Calculated properties

CsLuS2 (P63/mmc), (11-20) surface, 5.9 Å film
functional: PBEsol
E_vac − E_CBM: 1.99 eV

ordered Zn0.5Hg0.5S0.5Te0.5(11-20) slab (R3m), t_film = 8.6 Å
functional: PBE
E_vac − E_CBM: 4.43 eV

ordered W0.5Mo0.5S0.5Se1.5 (Pmn2_1), two-dimensional (2D) nanosheet, thickness of 4 layers
functional: r²SCAN+D3(BJ)
remark: doubtful
E_vac − E_CBM: 3.80 eV

CdZnSSe (P3m1), (11-20) surface, 4.1 Å film
functional: PW91
E_vac − E_CBM: 3.51 eV

WSeS (C2/m), two-dimensional (2D) nanosheet, thickness of 2 layers
functional: PBE+D3(BJ)
E_vac − E_CBM: 3.76 eV

GeSb2Te4 (R3m), two-dimensional (2D) nanosheet, thickness 1 layer
functional: vdW-DF-C09
remark: doubtful
E_vac − E_CBM: 4.26 eV

wurtzite GaSb(10-10) slab (P6_3mc), t_film = 15.2 Å
functional: revPBE
E_vac − E_CBM: 3.66 eV
measured: GaSb (cubic, F-43m): electron affinity 4.06 eV (300 K)

CaBe2As2 (P-3m1), (11-20) surface, 5.7 Å film
functional: LDA
E_vac − E_CBM: 3.70 eV

ordered Cd0.8Hg0.2S0.2Se0.8(11-20) slab (R3m), t_film = 8.6 Å
functional: PBE
E_vac − E_CBM: 4.26 eV

SiGe (P3m1), (11-20) surface, 4.0 Å film, hydrogen-capped
functional: PBE
E_vac − E_CBM: 2.95 eV

ordered Sb2S0.5SeTe1.5, V_Se× defect (3-fold site) in a sheet, 20-atom supercell
functional: PBE+D3(BJ)
remark: doubtful
E_vac − E_CBM: 4.12 eV

GeSb2S2Te2 (R3m), two-dimensional (2D) nanosheet, thickness of 2 layers
functional: r²SCAN+rVV10
remark: doubtful: the k-points may have missed a band edge, or a crossing of bands
E_vac − E_CBM: 3.74 eV

ordered Sn0.5Ge0.5Se2 (P2/m), two-dimensional (2D) nanosheet, thickness 1 layer
functional: PBE+D3(BJ)
E_vac − E_CBM: 5.48 eV

RbNaHI (P4mm), (110) surface, 9.2 Å film
functional: PBE+D3(BJ)
E_vac − E_CBM: 1.48 eV

Bi2Te3 (R-3m), two-dimensional (2D) nanosheet, thickness of 2 layers
functional: PBE
E_vac − E_CBM: 4.38 eV
measured: Bi2Te3 (R-3m): electron affinity 5.2 eV

GaP, (110) film, about 10 Å thick, with N for the outermost P
functional: PBE+D3(BJ)
E_vac − E_CBM: 4.83 eV

ordered Ge0.75Sn0.25(11-20) slab (P3m1), H-passivated thin film, t = 6.2 Å
functional: PBEsol
E_vac − E_CBM: 3.23 eV

ordered Hf0.5Zr0.5O2(110) slab (I4_1/a), t_film = 5.3 Å
functional: HSE06@PBE
E_vac − E_CBM: 1.51 eV

α-cristobalite GeO2 (P41212), (001) surface, 18.0 Å film
functional: PBE
E_vac − E_CBM: 5.86 eV

wurtzite CdTe (P63mc), (10-10) surface, 4.0 Å film
functional: HSE06@PBE
E_vac − E_CBM: 3.45 eV
measured: CdTe (F-43m): electron affinity 4.28 eV

Ga3P2As(11-20) slab (P3m1), t_film = 7.8 Å
functional: PBEsol
E_vac − E_CBM: 4.18 eV

ordered In0.8Ga0.2P0.6As0.4(11-20) slab (R3m), t_film = 4.2 Å
functional: LAK
E_vac − E_CBM: 3.53 eV

CsLiS(11-20) slab (P6_3/mmc), t_film = 8.5 Å
functional: r2SCAN
E_vac − E_CBM: 1.17 eV

ordered MoS1.5Te0.5 (Cm), two-dimensional (2D) nanosheet, thickness 1 layer
functional: LDA
remark: doubtful
E_vac − E_CBM: 4.86 eV